formula  symmetry  case  theory  remark  result  lab value
defect chalcopyrite ZnGa2S4  I-4  -  BLYP  -  formation energy from the elements -0.8 eV/atom  -
B3 beryllium monosulfide  -  -  optB86b-vdW  -  lattice constant a 4.861 Å  a = 4.87 Å (ZnS type)
alpha-BIBO  C2  -  RPBE  it relaxed far from the starting structure  computed Eg 4.1 eV  band gap = 4.55 eV (single crystal)
CeAl2  Fd-3m  -  PBEsol  -  bulk modulus B 78 GPa  bulk modulus = 69 GPa
GaBr3  P21/c  -  PBEsol  -  formation energy from the elements -0.8 eV/atom  GaBr3 (phase not stated): formation enthalpy = -92.4 kcal/mol (298 K)
ZnEu2BaO5  Pnma  -  revPBE  -  lattice constant a 12.710 Å; b-axis length 5.864 Å; cell parameter along the c axis 7.357 Å  a = 7.179, b = 12.536, c = 5.791 Å (orthorhombic green phase (BaY2CuO5 type), (Pbnm setting, x-ray powder Rietveld refinement, on the paper's own axes)
double perovskite EuBa2SbO6  -  -  BLYP  -  computed Eg 0.0 eV  -
chalcopyrite cadmium germanium diphosphide  -  using the r²SCAN-relaxed structure  r2SCAN with independent particles and r2SCAN's gap  -  ε∞ 11.1  electronic permittivity = 9.85 (chalcopyrite)